{"formula": "indium aluminum phosphide (In3AlP4)", "sg": "#160", "case": "+2.25% shear strain between [11-20] and [0001]", "xc": "DFT-LDA", "calculated smallest valence-to-conduction band gap at the same k-point [eV]": 0.873, "experiment": "In3AlP4 (alloy, P63mc): band gap = 2.05 eV (nanostructure, 300 K, cathodoluminescence)"}